Computed values

Crystal; Space group; Case; expt.; Method; Remark; Result
GeSi2; Imma; at p = 4.5 GPa; -; DFT (PBEsol); -; "a-axis lattice constant 3.841 Å; b-axis lattice constant 11.52 Å; c lattice constant 5.428 Å; volumetric mass density 3.561 g/cc; average nearest-neighbor distance 2.335 Å; shortest Si nearest-neighbour distance 2.318 Å"
CaCoNbO5; C2/c; -; -; PBE+U; -; net spin moment 0.00 μB per atom
Zn2SSe; P3m1; -4.5% biaxial strain in the (0001) plane; -; DFT (PBE); doubtful; ⟨ε∞⟩ 6.568
Pt3Fe; Pm-3m; cell parameters taken from Ni3Fe; unstrained Pt3Fe (Cu3Au type, Pm-3m): ordered moment 3.3 μB (for Fe, atomically ordered, neutron diffraction); DFT (PBE); -; "elastic stiffness constant C44 378.0 GPa; highest spin moment of any atom 2.440 μB"
GeSc2Te4; I-4m2; -; -; DFT (PBEsol); -; E_f -0.82 eV/atom
L10 PtZn; -; +0.5% (001) biaxial strain; -; DFT (PBE); -; strain component in the direction normal to (001) -0.759 %
PtGa; P4/mmm; -; -; DFT (PBE); -; "volumetric mass density 14.27 g/cc; average nearest-neighbor distance 2.729 Å; a-axis lattice constant 3.299 Å; c lattice constant 2.832 Å; mean distance between the gallium site and the 10 closest atoms 2.750 Å"
SiP; -; 2D slab; -; LAK; -; EA 3.68 eV
Ag2AlGaSe4; I-4; -; -; DFT (PBEsol); -; E_f -0.46 eV/atom
NbCo3; Pm-3m; cell parameters taken from NbIr3; -; PET-OMat-S (machine-learned potential); -; "modulus of rigidity (Hill average) 57.28 GPa; E_Hill 132.2 GPa; elastic stiffness constant C11 115.5 GPa; elastic stiffness constant C12 37.72 GPa; elastic stiffness constant C44 74.26 GPa"
Hf2VN3; I4/mmm; -; -; PET-OMat-S (machine-learned potential); -; lowest zone-centre optic mode frequency (negative when imaginary) 108.3 cm-1
AuIn2; R3m; [0001] axis strained uniaxially by -0.75%; unstrained AuIn2 (Fm-3m): density 10.3 g/cm³; DFT (PBE); -; "a-axis lattice constant 3.727 Å; c lattice constant 18.86 Å; volumetric mass density 9.367 g/cc; average nearest-neighbor distance 2.878 Å; shortest In nearest-neighbour distance 2.878 Å; largest In–ligand distance in the first coordination shell 2.879 Å"
half-Heusler VFeSb; -; -; -; r2SCAN meta-GGA; doubtful: a missing or small moment may come from starting with too little spin, or none; elastic stiffness constant C44 52.14 GPa
CaZn2P2; P-3m1; -1% biaxial strain in the (0001) plane; unstrained CaZn2P2 (P-3m1): volume 19.31 Å³/atom (diffraction); SCAN; -; volume per atom 18.6 A^3/atom
ReSSe; P-3m1; on the lattice of NbSSe; -; rev-vdW-DF2; -; "average nearest-neighbor distance 2.450 Å; mean distance between the rhenium site and the 6 closest atoms 2.473 Å"
Na2H2OTe; Pm; -; -; HSE06@PBE; -; calculated direct band gap 2.658 eV
antifluorite Na2Se; -; -; -; DFT (PBEsol); without LO-TO splitting; highest Γ-point phonon frequency 179 cm-1
Mn2AsCl; P4mm; -; -; rev-vdW-DF2; not the ground state; "N(E) within ~0.2 eV of EF 0.791 states/eV per atom; mean carrier speed at the Fermi energy 2.033 10⁵ m/s; spin polarisation in the vicinity of the Fermi level 58.31 %; highest spin moment of any atom 1.533 μB"
AuCu2; P-3m1; -; -; DFT-LDA; -; lowest zone-centre optic mode frequency (negative when imaginary) 76.82 cm-1
marcasite-type FeSe2; Pnnm; +2% (010) biaxial strain; -; LDA+U; without LO-TO splitting; highest Γ-point phonon frequency 334 cm-1
Cs3RbFeO3; P-1; -; -; PBE+U; -; highest spin moment of any atom 3.660 μB
CoSe; P63/mmc; [0001] axis strained uniaxially by -2.4%; -; DFT (PBEsol); -; lowest zone-centre optic mode frequency (negative when imaginary) 68.76 cm-1
Ga6AlInP8; Pm; [010] axis strained uniaxially by -1.6%; -; GFN1-xTB (tight binding); -; volume per atom 22.5 A^3/atom
ordered CdS0.25Se0.75; Cm; [010] axis strained uniaxially by +2%; -; DFT (PBEsol); -; "largest Cd–ligand distance in the first coordination shell 2.639 Å; average Poisson strain -0.741 %"